Calculated properties

When scheelite-type BaWO4 (space group I41/a) is calculated with rev-vdW-DF2, the atomic volume is 16.8 A^3/atom.
We ran revPBE on Bi4Ce3Pd3 (space group I-43d) and found that its formation energy from the elements is -0.79 eV per atom.
When rock-salt lanthanum monosulphide is calculated with r²SCANh, the G (polycrystalline average) is 41.9 GPa, the polycrystalline elastic modulus E is 108 GPa, the isotropic transverse contraction ratio is 0.292, the elastic constant C11 is 204 GPa, the elastic constant C12 is 28.2 GPa and the elastic constant C13 is 28.2 GPa.
We ran HSE on antiferroelectric orthorhombic sodium niobium oxide (space group Pbcm) (on the r2SCAN structure) and found that its theoretical min. direct gap is 3.87 eV. As measured, it has a smallest direct gap of 4.45 eV (295 K, spectroscopic ellipsometry).
We ran PBE0 on periclase (magnesia) and found that its theoretical band-gap energy is 7.30 eV. Experimentally, MgO (Fm-3m) has a band gap of 7.8 eV (magnesia).
We ran BEEF-vdW, Reuss's bound, as under hydrostatic pressure on rhombohedral Bi2Te3 (space group R-3m) and found that its compression modulus is 7 GPa. When Bi2Te3 (R-3m) is measured, the bulk modulus is 28.1 GPa (powder, equation-of-state fit below 3.2 GPa).
We ran GGA-PBE on cubic nickel(II) chromite and found that its formation energy from the elements is -1.59 eV per atom. In experiments on NiCr2O4 (Fd-3m), the formation enthalpy is -2.0369 eV/atom (cubic, 298 K).
We ran GGA-PBE on yttrium dialuminide (space group Fd-3m) and found that its formation energy from the elements is -0.54 eV per atom. As measured, it has a formation enthalpy of -160.4 kJ/mol (Calvet calorimetry).
When GdMnO3 (space group Pnma) is calculated with r²SCAN+D3, the theoretical band-gap energy is 0.09 eV. In the lab, GdMnO3 (Pnma) shows an optical gap of 1.2 eV (roughly, taken as an indirect gap, at an unstated temperature, from a Tauc plot of absorption, on a sol-gel sample).
We ran r²SCAN+rVV10 on Ba2BiFeS5 (space group Pnma) (remark: in its own antiferromagnetic order) and found that its total magnetic moment per atom is 0.00 μB/atom.
We ran GGA-PBE on GeMnRu2 (space group Fm-3m) and found that its formation energy from the elements is -0.24 eV per atom.
We ran OFR2 on C14 ZrAl2 (space group P63/mmc) and found that its formation energy from the elements is -0.58 eV per atom. Experiment gives it a formation enthalpy of -40.8 kcal/mol (298 K).
We ran DFT-LDA on rock-salt hafnium mononitride (space group Fm-3m) and found that its atomic volume is 11.2 A^3/atom. In the lab, it shows a volume of 11.53 Å³/atom (diffraction).
When gold monoselenide (space group C2/m) is calculated with GGA-PBEsol, the formation energy from the elements is -0.05 eV per atom. As measured, it has a formation enthalpy of -3.9 kJ/mol (β, 298 K).
We ran r²SCAN on scheelite-type CaMoO4 (space group I41/a) and found that its c is 11.379 Å. Experiment gives it a = 5.226, c = 11.43 Å (scheelite, 298 K, X-ray diffraction).
When CdCuO6Se2 (space group P21/c) is calculated with r²SCAN+D4, the atomic volume is 14.0 A^3/atom. Measurements on it find a volume of 14.13 Å³/atom (293 K, diffraction).
We ran BLYP on Ba3MgO9Sb2 (space group P63/mmc) and found that its a-axis lattice constant is 5.989 Å and its c is 14.805 Å. In experiments on it, a = 5.844, c = 14.409 Å (diffraction).
When CsO12Se2Ta3 (space group P-3m1) is calculated with BLYP, the atomic volume is 17.2 A^3/atom. Experiment gives CsO12Se2Ta3 (P-3m1) a volume of 15.47 Å³/atom (293 K, diffraction).
When rock-salt LiCl (space group Fm-3m) is calculated with vdW-DF2, the compression modulus is 33 GPa. Measurements on it find a bulk modulus of 31.8 GPa (adiabatic).
When europium(III) phosphate (space group P21/c) is calculated with RPBE, the a-axis lattice constant is 6.504 Å, the length of lattice vector b is 7.113 Å, the c is 8.268 Å and the beta is 125.39 degrees. Experiment gives EuPO4 (P21/c) b = 6.862 Å (diffraction, on the paper's own axes).
We ran LAK on monoclinic WO2 (space group P21/c) and found that its formation energy from the elements is -2.12 eV per atom. In experiments on WO2 (P21/c), the formation enthalpy is -570 kJ/mol (298 K).
When EuPd2Si2 (space group I4/mmm) is calculated with HSE, the a-axis lattice constant is 4.271 Å and the c is 9.894 Å. In experiments on it, a = 4.24, c = 9.863 Å (300 K, powder X-ray diffraction).
When Cl3HgTl (space group Pnma) (on the r2SCAN+rVV10 structure) is calculated with G0W0@r²SCAN, the theoretical band-gap energy is 4.37 eV. As measured, it has a band gap of 2.74 eV (single crystal, 292 K, optical absorption edge).
We ran r²SCAN+rVV10, corrected for spin-orbit coupling on marcasite-type osmium diphosphide (space group Pnnm) and found that its formation energy from the elements is -0.59 eV per atom. When OsP2 (Pnnm) is measured, the formation enthalpy is -31.5 kcal/mol (298 K).